Formula	Symmetry	System	measured	Theory	Remark	Result
MoN$_{2}$Ti	#174	+2% [11$\bar{2}$0] uniaxial strain	-	MS2	doubtful	density of states within about 0.4 eV of the Fermi level 0.210 states/eV per atom
OP$_{2}$Si$_{2}$	#36	(001) plane strained biaxially by +1%	-	TPSS	-	hole mass (harmonic mean over directions) 0.933 m_e
PbTe	P63/mmc	-1.5% biaxial strain in the (0001) plane	unstrained PbTe (cubic, Fm-3m): band gap 0.31 eV (298 K)	PBE	doubtful	calculated band gap 0.19 eV
Hf$_{2}$S$_{10}$SnZr$_{2}$	#164	(0001) plane strained biaxially by -0.75%	-	r2SCAN+rVV10	-	hole mass (harmonic mean over directions) 0.720 m_e
Al$_{2}$LuO$_{6}$Y	#155	-	-	RPBE	-	calculated band gap 5.32 eV
Hf$_{2}$MoN$_{3}$	#164	lattice fixed to that of Ti$_{2}$MoN$_{3}$	-	r2SCAN	-	density of states within about 0.2 eV of the Fermi level 0.345 states/eV per atom
rutile TiO2	P42/mnm	-	smallest direct gap 3.2 eV (rutile)	HSE06	-	calculated smallest direct gap 3.184 eV
In$_{3}$N$_{6}$Sc$_{2}$Y	#12	-	-	HSE03	-	calculated smallest direct gap 3.071 eV
orthorhombic GeMgN$_{2}$	-	+1.5% [001] uniaxial strain	GeMgN2 (Pna21): band gap 4.28 eV (film, optical transmittance)	HSE06@PBE	-	calculated smallest direct gap 4.070 eV
BaLaFe2O6	Fm-3m	-3% uniaxial strain along [111]	-	SevenNet-l3i5 (machine-learned potential)	-	energy relative to the unstrained cell 7.062 meV/atom; uniaxial stress, positive in tension -6.054 GPa
AgCd$_{2}$InS$_{4}$	#31	-	-	PBEsol	-	density 4.909 g/cm³; mean distance to the nearest neighbour 2.488 Å; lattice constant a 8.222 Å; lattice constant b 7.072 Å; lattice constant c 6.698 Å; mean distance from the In site to its 4 nearest neighbours 2.472 Å
osbornite (NTi)	-	-	a = 4.24 Å, density 5.39 g/cm³ (B1, 298 K, composition about TiN0.97)	PBEsol	-	lattice constant a 4.206 Å; density 5.523 g/cm³; mean distance to the nearest neighbour 2.103 Å
In3PAsBi	No. 6	under biaxial strain of +1.6% in the (001) plane, other dimensions fixed	-	PBE	-	mean distance to the nearest neighbour 2.707 Å; shortest distance from Bi to its first shell of neighbours 2.905 Å; longest distance from Bi to its first shell of neighbours 2.931 Å
CdTe$_{2}$Zn	#160	-	-	PW91	-	volume 32.7 Å³/atom
CuScSe$_{4}$Zn$_{2}$	#121	(001) plane strained biaxially by -3%	-	PET-OMAD-S (machine-learned potential)	-	energy relative to the unstrained cell 6.958 meV/atom; mean in-plane stress, positive in tension -1.669 GPa
CrS$_{2}$	#227	initial space group Fd-3m	-	rev-vdW-DF2	-	volume 17.2 Å³/atom
CoNb$_{3}$	#223	-	-	PET-OMat-S (machine-learned potential)	-	lowest optical phonon at the zone centre (negative if imaginary) 120.5 cm⁻¹
C$_{2}$NbV	#187	(0001) plane strained biaxially by -2%	-	LDA	-	density of states within about 0.2 eV of the Fermi level 0.559 states/eV per atom; mean Fermi velocity 3.692 10⁵ m/s
C$_{3}$Ge$_{3}$Si$_{4}$Sn$_{2}$	#156	-	-	LDA	-	density of states within about 0.4 eV of the Fermi level 0.193 states/eV per atom
Al$_{3}$As$_{2}$Ga$_{2}$P$_{3}$	#8	(100) plane strained biaxially by -4.5%	-	PBE	-	volume 20.6 Å³/atom
Ge$_{2}$N$_{2}$O	#36	-	a = 9.312, b = 5.755, c = 5.105 Å (diffraction, on the paper's own axes)	PBEsol	-	density 4.500 g/cm³; lattice constant a 9.375 Å; lattice constant b 5.795 Å; lattice constant c 5.142 Å
C$_{5}$Si$_{4}$Sn	#119	-	-	PBE	doubtful	mean electronic relative permittivity 7.583; long-wavelength refractive index (mean over directions) 2.754
GaIn$_{2}$N$_{3}$	#156	-	-	optB88-vdW	doubtful: it includes the strain energy of another functional's geometry	energy of formation -0.13 eV/atom
PbSi$_{9}$	#160	-	-	PET-OMat-S (machine-learned potential)	-	elastic constant C44 39.85 GPa; Poisson's ratio (Hill average) 0.247; longitudinal speed of sound in a polycrystal 6.202 km/s; transverse speed of sound in a polycrystal 3.596 km/s; elastic Debye temperature 423.4 K